Simulation summary

At the PBEsol level, IrZrSi in Pnma, No. 62 shows a calculated VBM–CBM gap of 0.0 eV. Measurements on it find a band gap of 0 eV (a metal, no gap).